Simulation summary

* rocksalt zinc monoselenide: PBE+D3(BJ) density of states within about 0.2 eV of the Fermi level 0.275 states/eV per atom, mean Fermi velocity 4.989 10⁵ m/s, shear modulus (Hill average) 39.39 GPa, Young's modulus (Hill average) 101.6 GPa, energy relative to the wurtzite structure 228.8 meV/atom, Poisson's ratio (Hill average) 0.289; vs experiment: ZnSe (F-43m): shear modulus = 29.1 GPa, Poisson's ratio = 0.306 (polycrystal, ultrasonic pulse-echo overlap); ZnSe (cubic, F-43m): Young's modulus = 67.2 GPa
* TiTaMo4 (P2/m), -0.75% biaxial strain in the (001) plane: revPBE density of states within about 0.2 eV of the Fermi level 0.801 states/eV per atom
* yttrium ruthenium silicide YRu2Si2 (I4/mmm), under an applied pressure of 4 GPa: PBEsol density of states within about 0.2 eV of the Fermi level 0.504 states/eV per atom
* Ni6SbTe2 (I4mm), under +1.12% shear between [001] and [100]: PBE density of states within about 0.2 eV of the Fermi level 0.711 states/eV per atom
* intermetallic LiRh (P-6m2), in the LiPt lattice: r²SCAN density of states within about 0.2 eV of the Fermi level 0.931 states/eV per atom
* RuIrO4 (Cmmm), -2.4% biaxial strain in the (010) plane, other dimensions held: r²SCAN density of states within about 0.2 eV of the Fermi level 0.408 states/eV per atom, energy relative to the unstrained cell 33.79 meV/atom, mean in-plane stress, positive in tension -22.06 GPa
* indium gold sulfide InAuS (Cmme): PBE density of states within about 0.2 eV of the Fermi level 0.164 states/eV per atom
* zirconium nickel germanide ZrNiGe2 (Immm): PBE density of states within about 0.2 eV of the Fermi level 0.563 states/eV per atom, mean Fermi velocity 4.168 10⁵ m/s